Simulation summary

| crystal | space group | system | theory | atomic volume [Å^3/atom] | experimental value |
|---|---|---|---|---|---|
| Sn2AuLi | No. 164 | - | GGA-PBEsol | 22.0 | - |
| CdHgS2 | P-4m2 | -1.5% biaxial strain in the (001) plane | GGA-PBEsol | 25.0 | - |
| Sc2GeSiO7 | No. 8 | ε_biax = -0.8% in the (001) plane | rigid-ion Morse (force field) | 12.0 | - |
| SnHfSr2O6 | No. 87 | - | MACE-MPA-0 (machine-learned potential) | 13.8 | - |
| AuCsBr2Cl | No. 8 | ε_biax = -2% in the (100) plane | PET-OMat-S+D3(BJ) (machine-learned potential) | 32.2 | - |
| Ag3PSe3 | No. 161 | - | GGA-PBE | 24.6 | - |
| Fe4TaCa | No. 216 | ε_biax = +1% in the (001) plane | MACE-MPA-0 (machine-learned potential) | 14.7 | - |
| Bi2Sn2Ni3 | No. 12 | - | optB88-vdW | 20.2 | - |
| VAgBa3O6 | No. 167 | - | PBE+U | 16.2 | - |
| CsCl-type YMg | - | - | PET-OMat-S (machine-learned potential) | 27.4 | volume 27.37 Å³/atom (diffraction) |
| Sn2AsBr | No. 31 | ε_biax = -1% in the (010) plane | rev-vdW-DF2 | 28.9 | - |
| wurtzite ZnO | P63mc | at 2 GPa | PET-OMAD-S (machine-learned potential) | 11.7 | ZnO (P63mc) at ambient pressure: volume 11.90 Å³/atom (293 K, diffraction) |
| FeMn2Te3 | No. 167 | at a pressure of 4 GPa | CHGNet 0.3.0 (machine-learned potential) | 17.6 | - |
| monoclinic barium bismuthate | No. 12 | ε_biax = +0.5% in the (001) plane | GGA-PBEsol | 16.5 | unstrained BaBiO3 (C2/m): volume 16.42 Å³/atom (diffraction) |
| nickel monosilicide (NiSi) | No. 59 | ε_biax = +2.4% in the (001) plane | PW91 | 12.1 | unstrained NiSi (Pnma): volume 12.15 Å³/atom (diffraction) |
| Al2GaInO6 | No. 146 | ε_biax = +0.8% in the (0001) plane | GGA-PBE | 10.1 | - |